Crystal, Symmetry, System, experimental value, Theory, Remark, Result
Ni2Np3B2N3, I4/mmm, -, -, r²SCAN, -, formation energy per atom -1.13 eV/atom
PaIr₃Be (111) surface, "Pm-3m, No. 221", -, -, r²SCAN, -, surface energy γ 1.57 J/m^2
V₄CuGe₂As, "I4/mcm, No. 140", -, -, r²SCAN, -, site magnetic moment (max.) 1.48 μ_B; magnetisation μ0M 0.00 T; spin polarization ratio at the Fermi energy (absolute value) 0.0 %; FM stabilisation energy against the most favourable competing order -76.1 meV per magnetic atom
lithium zirconium nitride (Li₂ZrN₂), "P-3m1, No. 164", -, -, r2SCAN+rVV10, -, cell volume per atom 10.0 Å3/atom
ZrPdGe (100) surface, "Pnma, No. 62", -, -, r2SCAN+rVV10, -, surface energy γ 2.47 J/m^2
LaPd, "Cmcm, No. 63", H interstitial, -, r²SCAN, -, H binding energy (one added atom) 0.66 eV; V(host + one H atom) − V(host) 1.6 Å3; Δμ_tot of the cell upon incorporation of a single H atom 0.00 μ_B
rubidium orthosilicate (Rb₄SiO₄), "I-4, No. 82", -, -, r²SCAN, -, volumetric mass density 3.85 g/cm³; atomisation energy per atom 4.20 eV/atom
Ba₂ThP₂, "P-3m1, No. 164", -, -, r2SCAN+rVV10, -, site magnetic moment (max.) 0.11 μ_B; magnetisation μ0M 0.02 T; spin polarization ratio at the Fermi energy (absolute value) 36 %
"Si: the Si(001) surface with 3 O added, structure 0e9518", -, -, -, our DFT code (PBEsol), -, energy change from the start -3.29 eV
"BP, doped with 10^19 cm⁻³ Be, grown at 1100 °C with anion share 0.2", -, -, -, VASP (PBEsol), "in holes, at the solubility limit", log10 of the doping limit in cm⁻³ 19.73
L21 MgNi₂Sb (331) surface, -, no spin, -, r2SCAN+rVV10, -, surface energy γ 1.20 J/m^2
perovskite potassium magnesium hydride, -, -, volume 13.04 Å³/atom (diffraction), r²SCAN, -, cell volume per atom 12.7 Å3/atom